cubic CaTiO3 (Pm-3m), at 8 GPa | BLYP | average volume per atom: 11.5 Å3/atom [expt.: CaTiO3 (Pnma) at ambient pressure: volume = 11.17 Å³/atom (diffraction)]
marcasite iron ditelluride, uniaxial strain ε = +2% along [010] | DFT-PBEsol | average volume per atom: 20.6 Å3/atom [expt.: unstrained FeTe2 (Pnnm): volume = 21.44 Å³/atom (diffraction)]
MgCa2TeO6 (Fm-3m) | SevenNet-l3i5 (machine-learned potential) | formation energy per atom: -2.22 eV/atom
RbFePBr (Cc) | DFT-PBE (remark: doubtful: it includes the strain energy of another functional's geometry) | formation energy per atom: -0.47 eV/atom
FeCl2 (iron dichloride) (R-3m) | LDA (VWN) | average DOS within approximately ±0.2 eV of the Fermi level: 0.836 states/eV per atom | average band velocity magnitude at EF: 1.371 10⁵ m/s | electron spin polarization in an energy window around EF: -100 % | maximum site-projected spin moment: 3.502 Bohr magnetons [expt.: ordered moment = 4.2 μB (for Fe, 4.2 K)]
Pt2Mo-type VNi2 (Immm), uniaxial strain ε = +1% along [100] | rev-vdW-DF2 | average DOS within approximately ±0.2 eV of the Fermi level: 0.886 states/eV per atom | average band velocity magnitude at EF: 3.375 10⁵ m/s
anatase titanium(IV) oxide | DFT-PBE | hole eff. mass (directional harmonic avg.): 1.486 mₑ [expt.: hole mass = 0.8 m_e (anatase)]
barium strontium hafnium oxide (BaSr2Hf3O9) (P-3m1) | DFT-r2SCAN | average volume per atom: 14.0 Å3/atom